Crystal & Space group & System & Theory & Theoretical Eg [eV] & experimental value \\
\hline
Cs2NaAlF6 & Fm-3m & - & DFT-HSE06 & 9.75 & - \\
pyrochlore Re2Cd2O7 & - & - & DFT-PBE & 0.00 & band gap = 0 eV (pyrochlore, a metal, no gap) \\
ReO3-type WO3 & - & +1.6% biaxial strain in (111), no Poisson relaxation & HSE06@PBE & 2.11 & unstrained WO3 (monoclinic, P21/c): band gap = 2.8 eV \\
ordered NbAs0.5P0.5 & #44 & biaxial ε∥ = -2.25%, (001) plane & WC & 0.00 & - \\
CuBr & - & free-standing 2D crystal, lattice parameters set to CuI values & DFT (LDA) & 2.00 & - \\
rutile MgF2 & P42/mnm & -4.5% uniaxial strain along [100] & GW (G0W0 from PBE) & 11.46 & unstrained MgF2 (P42/mnm): band gap = 12.4 eV (reflectance) \\
InB7N8 & P-6m2 & - & r²SCAN+SOC & 0.00 & - \\
γ-Si3N4 & Fd-3m & - & PBE0 & 5.51 & band gap = 5.05 eV (γ, spinel) \\
WSeTe & #186 & uniaxial [11-20] strain of +1% & HSE06@PBE & 1.03 & - \\
PtSe2 & - & free-standing 2D crystal & DFT (LDA) & 1.35 & - \\
yavapaiite-type BaGeP2O8 & #12 & [100] axis strained by -3%, remaining dimensions unchanged & DFT-PBE & 4.53 & - \\
Heusler FeCo2Ge & Fm-3m & - & DFT-PBEsol & 0.00 & - \\
AlB3N4 & Imm2 & at 4.5 GPa & GFN1-xTB (tight binding) & 1.27 & - \\
CdCaAsBr & #25 & at 1 GPa & HSE06@PBE & 1.72 & - \\
TaAlTe4 & #187 & - & DFT-PBE & 0.00 & - \\
NiCo2RuSi4 & #166 & uniaxial [11-20] strain of -1.2% & DFT-PBE & 0.00 & - \\